Computed values

At the LDA level, RhAsSe (P2₁3) (keeping the RhAsTe lattice) shows a calculated smallest direct gap of 1.153 eV.
At the mBJ level, Y₂CN₂O₂ (P-3m1) ([11-20], [1-100] shear strain component = +4.5%) shows a calculated smallest direct gap of 5.894 eV.
According to mBEEF, CuMgKS₂ (P2/c) (under 1.5 GPa) has a calculated smallest direct gap of 2.791 eV.
At the LAK level, AlGeO₃ (P-31m) (under 5 GPa) shows a calculated smallest direct gap of 4.552 eV.
When ScVO4 (I41/amd) is measured, the optical gap is 3.49 eV (77 K, lowest band of the luminescence excitation spectrum). At the HSE06 level, zircon scandium vanadate shows a calculated smallest direct gap of 4.174 eV.
At the HSE06 level, AlAuS₂ (R-3m) shows a calculated smallest direct gap of 3.055 eV.
According to PBEsol+D3, BiLi₂K (Pmmn) has a calculated smallest direct gap of 0.367 eV.
At the GW (G0W0@r2SCAN) level, CaBr3 (P-1) (on the lattice of SrBr3) shows a calculated smallest direct gap of 3.895 eV.
According to evGW@r2SCAN, RuOsSb₄ (P2/m) has a calculated smallest direct gap of 1.130 eV.
At the mBEEF level, Ta₂BaK₂O₇ (I4/mmm) (under 4 GPa) shows a calculated smallest direct gap of 2.804 eV.
At the HSE06 level, Hg2InAlI4 (P1) shows a calculated smallest direct gap of 2.111 eV.
When unstrained Ga2O3 (corundum, R-3c) is measured, the smallest direct gap is 5.32 eV. At the HISS level, alpha-gallia (R-3c) ((10-10) in-plane biaxial strain of -3.6%, no out-of-plane cell relaxation) shows a calculated smallest direct gap of 6.909 eV.
Measurements on unstrained PbSe0.5Te0.5 (alloy, Fm-3m) find a band gap of 0.3 eV (300 K, optical gap). At the HISS level, Pb2SeTe (Pmm2) (+2.4% uniaxial strain along [010]) shows a calculated smallest direct gap of 0.882 eV, an energy relative to the unstrained cell of 5.994 meV/atom and a uniaxial stress, positive in tension of 2.366 GPa.
According to HSE06, Al₂Ga₂As₂PSb (P2) has a calculated smallest direct gap of 1.142 eV.
At the HSE06 level, SnSrS₂ (Cm) (keeping the SrSnSe₂ lattice) shows a calculated smallest direct gap of 1.380 eV.
According to HSE06, AlHg₂CuSe₄ (I-4) has a calculated smallest direct gap of 0.837 eV and a hole mass (harmonic mean over directions) of 0.216 m_e.